Fe2PdNiB4 [Pm] was studied in LDA, where its calculated density equals 8.189 g/cm^3, its average nearest-neighbor distance equals 1.952 Å, its a equals 3.978 Å, its lattice constant b equals 3.065 Å, its lattice constant c equals 5.325 Å and its lattice angle β of the conventional cell equals 91.48 degrees.
YAuOTe [P3m1] was studied in PBE, where its calculated density equals 7.604 g/cm^3, its average nearest-neighbor distance equals 2.428 Å, its a equals 4.055 Å, its lattice constant c equals 6.586 Å and its average distance from the Au site to its first coordination shell equals 2.340 Å.
Within HSE06, Sn3HgSe4 [R-3m] is found to have a calculated Eg of 0.0 eV.
ordered Zr0.25Ti0.75O2 [P-4m2] (+3% strain applied along the [001] axis) was studied in rigid-ion Morse (force field), where its volume equals 12 Å³/atom.
Hf4CN3 [C2/m] (initialized in form 2 of C2/m) was studied in r²SCAN, where its calculated density equals 13.60 g/cm^3, its average nearest-neighbor distance equals 2.247 Å, its a equals 10.18 Å, its lattice constant b equals 4.534 Å, its lattice constant c equals 9.092 Å and its lattice angle β of the conventional cell equals 116.6 degrees.
YLaSi2O7 [C2] was studied in r²SCAN (remark: doubtful: it includes the strain energy of another functional's geometry), where its enthalpy of formation equals -3.5 eV atom⁻¹.
Within PBE, CuAl [Pm-3m] (on the lattice of CuIn) is found to have an electronic DOS in a window of about ±0.2 eV centered on the Fermi energy of 0.482 states/eV per atom and a mean Fermi speed of 9.499 10⁵ m/s.
SnSi4C2Ge3 [Cm] (+2% uniaxial strain along [001], other dimensions held) was studied in MS2, where its calculated Eg equals 0.0 eV.
MgZnHfSiO6 [R3] was studied in PBE, where its calculated density equals 6.332 g/cm^3, its average nearest-neighbor distance equals 1.891 Å, its a equals 5.094 Å, its lattice constant c equals 13.73 Å and its average of the 6 shortest interatomic distances from the Hf site equals 2.096 Å.
Ba2PSbO6 [Fm-3m] was studied in PBE, where its hole conductivity effective mass (directional harmonic mean) equals 1.060 m0, its polycrystalline shear modulus in the Voigt-Reuss-Hill approximation equals 66.78 GPa, its E_Hill equals 172.3 GPa, its Hill-averaged Poisson ratio equals 0.290 and its longitudinal sound speed in the polycrystalline material equals 5.931 km/s.
Ti3Mo3Co7 [R3m] was studied in PBE (remark: doubtful: it includes the strain energy of another functional's geometry), where its enthalpy of formation equals -0.2 eV atom⁻¹.
Within PET-OMat-S (machine-learned potential), tantalum arsenide [Fm-3m] is found to have a volume of 18 Å³/atom.
indium niobate [P-4m2] (pressurized to 4 GPa) was studied in MACE-MPA-0 (machine-learned potential), where its volume equals 11 Å³/atom. In experiments on InNbO4 (P2/c) at ambient pressure, the volume is 11.96 Å³/atom (diffraction).
Within PBEsol, ordered ZnS0.5Te0.5 [R3m] is found to have a c33 of 115.7 GPa, a c44 of 23.20 GPa, a Hill-averaged Poisson ratio of 0.302, a longitudinal sound speed in the polycrystalline material of 4.327 km/s, a vt (polycrystal) of 2.303 km/s and a Debye characteristic temperature from elastic data of 267.6 K.
A freestanding sheet of Cu3GeSe4 (lattice fixed to that of Sn3GeSe4) was studied in PBE (remark: doubtful), where its work function equals 5.5 eV.
Within LDA, ordered MoSe1.5Te0.5 [Pmn2_1] is found to have a hole conductivity effective mass (directional harmonic mean) of 1.001 m0.
Within LDA, TiMoSi [P-62m] (lattice fixed to that of TiCoSi) is found to have an electronic DOS in a window of about ±0.2 eV centered on the Fermi energy of 0.876 states/eV per atom.
ZrSiO4 [Cmmm] (at 3 GPa) was studied in r²SCAN, where its me* equals 0.63 m0.
Within LDA, D022 VAl3 [I4/mmm] (+1.2% biaxial strain in the (001) plane) is found to have a volume of 14 Å³/atom.
ordered WS0.75Se1.25 [Cm] (-1.5% strain applied along the [010] axis) was studied in PBE+D3(BJ), where its volume equals 19 Å³/atom.
Within HSEsol, HfTiSi2O8 [I-4m2] is found to have a calculated smallest direct gap of 4.186 eV.
Within PET-MAD-S 1.6 (machine-learned potential), In2NSb [Pmn21] is found to have an enthalpy of formation of 0.0 eV atom⁻¹.
YbSi [Cmcm] ((100) biaxial strain, ε = +2%) was studied in PET-OMat-S (machine-learned potential), where its volume equals 21 Å³/atom.
Sn2GeSe6 [P-31m] ((0001) biaxial strain, ε = +2.4%) was studied in r²SCAN+D3(BJ), where its energy difference ΔE with respect to the unstrained lattice equals 11.97 meV atom⁻¹ and its mean in-plane normal stress in the tension-positive convention equals 3.076 GPa.
Within PBEsol, α-quartz silica is found to have a me* of 0.50 m0. Experimentally, SiO2 (amorphous) has an electron mass of 0.5 m_e (film, tunnelling effective mass, thermally grown thin oxide, Fowler-Nordheim tunnelling).
Within PBEsol, Au3In3N2As2 [P4mm] is found to have an electronic DOS in a window of about ±0.2 eV centered on the Fermi energy of 0.332 states/eV per atom.
Within WC, a freestanding sheet of titanium ditelluride (remark: doubtful) is found to have a work function of 4.8 eV.
Ge2CSe6 [C222] (at 1.5 GPa) was studied in SevenNet-0 (machine-learned potential), where its volume equals 31 Å³/atom.
Within HSE06@PBE, Zr3S5Se [P3m1] is found to have a calculated Eg of 1.2 eV.
silver nitrite [Imm2] was studied in r²SCAN+D3(BJ) (remark: without LO-TO splitting), where its top zone-centre optical mode equals 1322 1/cm.
PdSb [P63/mmc] (started as wurtzite) was studied in LDA (VWN), where its electronic DOS in a window of about ±0.2 eV centered on the Fermi energy equals 0.673 states/eV per atom.
Within PBE, germanium dioxide [Cc] (+1.5% (001) biaxial strain, out-of-plane dimension fixed) is found to have an average nearest-neighbor distance of 1.762 Å, a minimum first-shell coordination distance d_min of Ge of 1.757 Å and a maximum first-shell bond length around germanium of 1.775 Å.